Simulation summary

According to r2SCAN, KTiAs2 in P63/mmc, #194 has a theoretical density of 4.08 g/cm^3, an energy relative to competing phases of 152 meV atom⁻¹, an atomisation energy per atom of 3.49 eV/atom and a density of states at the Fermi level of 0.43 per eV per atom.
At the r2SCAN level, B2 HfRu(100) in Pm-3m, #221 shows a γ_surf of 2.70 J/m^2.
According to r2SCAN+rVV10, Cd2RuCl6(10-1) in C2/m, #12 has a γ_surf of 0.20 J/m^2.
According to HSE06, β-TeO3 has a computed band gap of 3.02 eV. When TeO3 (R-3c) is measured, the band gap is 3.1 eV (reanalysis of a published diffuse reflectance spectrum).
According to r2SCAN+rVV10, KSr5Ca5GdZn6Bi12 in Cm, #8 (remark: the magnetic order is undecided) has a maximum local magnetic moment of 7.07 μ_B, a J_s of 0.09 T and a FM stabilisation energy against the most favourable competing order of -1 meV per magnetic atom.
At the r2SCAN level, Ir4SnSb3(001) in Pmmn, #59 shows a γ_surf of 0.97 J/m^2.
According to r2SCAN, Li2CuSiS4 in Pmn21, #31 has a magnetic moment per atom of 0.00 μ_B/atom.
According to HSEsol, Na2GaIO6 in P21/c, #14 has an atomic volume of 10.4 A^3/atom.
According to r2SCAN+rVV10, MgB4 in Pnma, #62 has a modulus of rigidity of 119 GPa and a modulus of elasticity in tension of 289 GPa.
According to r2SCAN+rVV10, Cs2AsSe2 in P21/c, #14 has a modulus of rigidity of 6 GPa and a modulus of elasticity in tension of 16 GPa.
According to r2SCAN, Y2RuIr3(20-25) in R-3m, #166 has a vacuum work function of 3.50 eV.
At the r2SCAN level, Zr6Pd2Ag in I4/mmm, #139 shows a ΔE_f of -0.36 eV/atom.
At the r2SCAN level, Cs4Li4Cu2Ga2Se5S3 in P1, #1 shows a r2SCAN electronic dielectric constant of 4.52.
At the r2SCAN level, 2H-NaTaS2 shows a theoretical density of 6.30 g/cm^3, an energy relative to competing phases of -35 meV atom⁻¹ and an atomisation energy per atom of 5.11 eV/atom.
At the HSE06 level, CaCdS2 in R-3m shows a computed band gap of 3.46 eV.
At the r2SCAN level, TaAl2Si in I4/mmm shows a magnetic moment per atom of 0.00 μ_B/atom.
At the r2SCAN+rVV10 level, Ag2ZrCl6 in P42/mnm, #136 (face: (0 0 1)) shows a weighted surface energy of the Wulff shape of 0.19 J/m^2, a proportion of the equilibrium particle surface occupied by the dominant facet type of 93 %, an ECS flatness of 1, an elongation of the Wulff shape of 1.29, a Wulff crystal sphericity of 0.87 and an E_form (5 nm NP) of -1.454 eV/atom.
At the r2SCAN level, Mg2CdS3 in P-3m1, #164 shows a ΔE_f of -1.35 eV/atom.
According to r2SCAN, SrBi7V8O32 in P1, #1 has a magnetic moment per atom of 0.00 μ_B/atom.
At the r2SCAN+rVV10 level, CsTi3InBi4 in P6/mmm, #191 (remark: the magnetic order is undecided) shows a maximum local magnetic moment of 0.58 μ_B, a J_s of 0.09 T, an absolute spin polarisation at the Fermi level of 5 % and a FM stabilisation energy against the most favourable competing order of 0.0 meV per magnetic atom.
At the HSEsol level, PbCu12Cd6Ge5Te24 in C2 shows an atomic volume of 28.2 A^3/atom.
At the r2SCAN level, Ca3Mg8RuRh3 in I4/mmm, #139 shows a theoretical density of 4.05 g/cm^3, an energy relative to competing phases of 64 meV atom⁻¹, an atomisation energy per atom of 3.11 eV/atom and a density of states at the Fermi level of 0.43 per eV per atom.
According to r2SCAN, Be2GeSiP4 in I-4 has a modulus of rigidity of 73 GPa and a modulus of elasticity in tension of 175 GPa.
According to r2SCAN, CaLaAlSi in Amm2, #38 has a theoretical density of 3.61 g/cm^3, an atomisation energy per atom of 4.14 eV/atom and a density of states at the Fermi level of 0.426 per eV per atom.
At the r2SCAN+rVV10 level, CdZn4Te4S in Imm2, #44 shows a ΔE_f of -0.59 eV/atom.
At the the study of a defect (r2SCAN, against HSE06's band edges) level, H_i in CaTa2O6 in Pmc21, #26 shows a formation energy of the defect with the Fermi level at mid-gap, under growth conditions that favour it of -0.15 eV.
At the HSE06 level, Zn4ReN5 in Cc, #9 shows a computed band gap of 2.71 eV.
According to r2SCAN, La4Al3O10 in I4/mmm, #139 has a theoretical density of 6.68 g/cm^3, an energy relative to competing phases of 45 meV atom⁻¹, an atomisation energy per atom of 6.75 eV/atom and a density of states at the Fermi level of 0.14 per eV per atom.
According to r2SCAN, RbCu2PaS4 in Cmcm, #63 has a ΔE_f of -1.31 eV/atom.
According to r2SCAN, K2NiAs2 in Cmcm has an atomic volume of 27.5 A^3/atom. As measured, it has a volume of 26.32 Å³/atom (diffraction).
At the r2SCAN level, Co3PtN in P63/mmc shows a maximum local magnetic moment of 2.13 μ_B, a J_s of 1.30 T, an absolute spin polarisation at the Fermi level of 62 % and a FM stabilisation energy against the most favourable competing order of 23 meV per magnetic atom.
According to r2SCAN0, Ba7Ca16CuBr48 in Cm, #8 has a computed band gap of 2.56 eV.